formula & space group & case & experiment & functional & computed electronic band gap [eV] \\
\hline
trigonal ordered Si$_{1.5}$Sn$_{0.5}$C & P3m1, no. 156 & - & - & r²SCAN & 0.0 \\
GaAlO3 & Pmn21 & +0.5% biaxial strain in the (001) plane & GaAlO3 (alloy, R-3c): band gap 6.45 eV (film, XPS energy-loss onset) & HSE06@PBE & 4.3 \\
24R-SiC & R3m & -1% biaxial strain in the (0001) plane & unstrained SiC (24-layer polytype, R3m): band gap 2.73 eV (optical) & GGA-PBEsol & 1.6 \\
orthorhombic W$_2$Mo & Fmmm, no. 69 & - & - & rSCAN & 0.0 \\
SnZnSSe & - & sheet, uniaxially strained in-plane by +2%, normal to a shortest lattice vector & - & HSE & 0.8 \\
WMoSe3Te & P3m1 & +0.8% biaxial strain in the (0001) plane & - & HSE06@PBE & 1.2 \\
SnGeSe2 & - & sheet & - & GGA-PBE & 1.0 \\
orthorhombic TaNbSe$_5$ & Amm2, no. 38 & 0.5 GPa & - & GGA-PBEsol & 0.0 \\
tetragonal ordered Hf$_{0.5}$Ti$_{0.5}$O$_2$ & I$\bar{4}$m2, no. 119 & ε$_{biax}$ = -2.4% in the (001) plane & Hf0.5Ti0.5O2 (orthorhombic, Pbcn): optical gap 3.42 eV (film, as deposited, indirect allowed transition, XPS Hf:Ti 0.48:0.52, optical absorption) & GGA-PBE & 2.5 \\
cubic BaTiO$_3$ & - & +0.5% [110] uniaxial strain & unstrained BaTiO3 (Pm-3m): band gap 3.41 eV (thermal gap from high-temperature equilibrium conductivity (above 600 C), conductivity minimum vs PO2) & vdW-DF-cx & 1.7 \\
In2Y3Al3N8 & Pm & - & - & HSE06@PBE & 2.0 \\
hexagonal Ti$_3$Co$_3$Ge$_2$Si & P$\bar{6}$, no. 174 & 8 GPa & - & GGA-PBE & 0.0 \\